crystal	symmetry	case	method	remark	result	experiment
CuAlSSe	Cc	-	SevenNet-0 (machine-learned potential)	-	ΔHf -0.7 eV atom⁻¹	-
MnCo	Amm2	-	LDA	-	volume per atom 10 Å³ per atom	-
K₂La₂Ti₃O₁₀	I4/mmm	-0.8% biaxial strain in the (110) plane	PBE	-	E(ε) − E(0) 1.344 meV per atom; mean in-plane normal stress in the tension-positive convention -1.756 GPa	-
ordered Sn₀.₇₅Ge₀.₂₅O	-	nanosheet	PBE+SOC	-	valence band maximum below the vacuum level 5.1 eV	-
theta-Al₂O₃	C2/m	-2% biaxial strain in the (001) plane	PBEsol	-	cell parameter a 11.57 Å; b-axis length 2.863 Å; cell length c 5.708 Å; theoretical density 3.692 g/cc; mean NN distance 1.781 Å; minimum first-shell distance around O 1.749 Å	Al2O3 (C2/m): a = 11.854, b = 2.904, c = 5.622 Å (neutron powder diffraction, on the paper's own axes); unstrained Al2O3 (θ, monoclinic, C2/m): density = 3.56 g/cm³
MoGeSi	I4mm	-	rSCAN	-	near-Fermi-level density of states (DOS, window half-width ≈ 0.2 eV) 0.097 states/eV per atom	-
HfNbC2	P4/mmm	-	LDA	-	near-Fermi-level density of states (DOS, window half-width ≈ 0.2 eV) 0.294 states/eV per atom; ⟨vF⟩ 7.058 10⁵ m/s; Hill-averaged shear modulus GH 223.1 GPa; Hill-averaged Young's modulus 537.9 GPa; single-crystal elastic constant C11 581.2 GPa; single-crystal elastic constant C12 206.3 GPa	-
Lu₂YN₃	Immm	-	PBEsol	without LO-TO splitting	highest optical phonon frequency at Γ 515 1/cm	-
ErRh₃C	Pm3̄m	-	revPBE+U	-	magnetization M 0.6 μB per atom	-
HfSi₂O₆	C2	-	PBE	-	lowest zone-center optical phonon frequency (negative if imaginary) 71.06 1/cm; orientationally averaged electronic relative permittivity εr,∞ 2.592; isotropically averaged refractive index n(λ → ∞) 1.610	-
BaPbSn₂F₈	-	nanosheet, +1.5% biaxial strain in its plane	PBE+D3(BJ)	-	valence band maximum below the vacuum level 6.0 eV	-
ordered Hf₀.₅Zr₀.₅O₂	P4̄m2	+1.6% uniaxial strain along [001]	PBEsol	-	cell parameter a 3.563 Å; cell length c 5.236 Å; theoretical density 8.335 g/cc; mean NN distance 2.061 Å; minimum first-shell distance around O 2.055 Å; maximum distance from O to its first-shell neighbors 2.066 Å	-
NaLiTa₂O₆	R3	-	PBEsol	-	static dielectric constant κ 17	-
Mg₂CdZnS₄	Pm	-	PBEsol	-	theoretical density 3.316 g/cc; mean NN distance 2.392 Å; cell parameter a 6.873 Å; b-axis length 3.969 Å; cell length c 6.914 Å; conventional unit cell angle β 109.7 °	-
In3Ga2N5	Cm	-	PET-OMat-S (machine-learned potential)	-	ΔHf -0.1 eV atom⁻¹	-
ordered Sn₀.₂₅Si₀.₇₅	P4̄m2	+2.25% uniaxial strain along [110], other dimensions held	PET-OMat-S (machine-learned potential)	-	lowest zone-center optical phonon frequency (negative if imaginary) 101.6 1/cm	-
HfNb₃Si₃Ge	Pm	+1% uniaxial strain along [010]	PBEsol	-	near-Fermi-level density of states (DOS, window half-width ≈ 0.2 eV) 0.555 states/eV per atom; E(ε) − E(0) 0.872 meV per atom; applied uniaxial stress (σ > 0 for tension) 1.642 GPa	-
MnFe₂Ni₉	P3̄m1	-	PET-OMat-S (machine-learned potential)	-	Hill-averaged shear modulus GH 93.89 GPa; Hill-averaged Young's modulus 239.7 GPa; single-crystal elastic constant C11 331.8 GPa; single-crystal elastic constant C12 115.5 GPa; single-crystal elastic constant C13 88.67 GPa; single-crystal elastic constant C33 358.5 GPa	-
Fe4Co	R-3m	-2.4% biaxial strain in the (0001) plane	PBEsol	doubtful	cell parameter a 2.347 Å; cell length c 29.80 Å; theoretical density 9.892 g/cc; mean NN distance 2.347 Å; minimum first-shell distance around Fe 2.347 Å; maximum distance from Fe to its first-shell neighbors 2.419 Å	-
GaAl2N3	P-3m1	-	PBEsol	-	volume per atom 9 Å³ per atom	-
In₂GaAlN₄	P3m1	-	PBE	-	volume per atom 14 Å³ per atom	-
ordered Sn₀.₅Si₀.₅O₂	Cc	-1.5% uniaxial strain along [100]	r2SCAN	-	CBM effective mass 0.75 m₀	-
rock-salt TiN	Fm-3m	+1% uniaxial strain along [110]	r2SCAN	-	near-Fermi-level density of states (DOS, window half-width ≈ 0.2 eV) 0.417 states/eV per atom; ⟨vF⟩ 7.137 10⁵ m/s; E(ε) − E(0) 1.248 meV per atom; applied uniaxial stress (σ > 0 for tension) 4.564 GPa	-
Ta₂NbN₃	P6̄	-	SevenNet-0 (machine-learned potential)	-	Hill-averaged shear modulus GH 77.60 GPa; Hill-averaged Young's modulus 213.9 GPa; single-crystal elastic constant C11 341.5 GPa; single-crystal elastic constant C12 251.4 GPa; single-crystal elastic constant C13 237.1 GPa; single-crystal elastic constant C33 543.2 GPa	-